Computed values

Q: What does SevenNet-l3i5 (machine-learned potential) give for LuGe2NbO8 (I-4m2)?
A: The volume is 12.0 Å³ per atom.

Task: estimate the GGA-PBE result for NiPtPdAu (Cm).
Answer: volume 15.1 Å³ per atom

Task: estimate the GGA-PBEsol result for WCoIr (Imma).
Answer: volume 13.4 Å³ per atom

Task: estimate the MACE-MPA-0 (machine-learned potential) result for Pb2SSe (P4/mmm).
Answer: volume 28.8 Å³ per atom

Q: What does GGA-PBE give for TiMoN2 (P-3m1)?
A: The volume is 9.9 Å³ per atom.

Q: What does Stillinger-Weber (force field) give for Zn2CdSSe2 (P1)?
A: The volume is 23.4 Å³ per atom.

Q: What does GGA-PBE give for ordered Mg2.5Zn2.5Au (Pm)?
A: The volume is 18.3 Å³ per atom.

Q: What does GGA-PBE give for Fe3Ni2 (Fmmm)?
A: The volume is 11.4 Å³ per atom.

Task: estimate the GGA-PBEsol result for GaB3P4 (P-43m).
Answer: volume 13.6 Å³ per atom

Task: estimate the MACE-MPA-0 (machine-learned potential) result for α-quartz SiO2 (P3221).
Answer: volume 13.4 Å³ per atom
In the lab, SiO2 (P3221) shows a volume of 12.56 Å³/atom (diffraction).

Task: estimate the LDA result for Sc3In2GaN6 (P3m1).
Answer: volume 13.7 Å³ per atom

Task: estimate the SevenNet-l3i5 (machine-learned potential) result for Sr2HfTiO6 (Fm-3m).
Answer: volume 13.2 Å³ per atom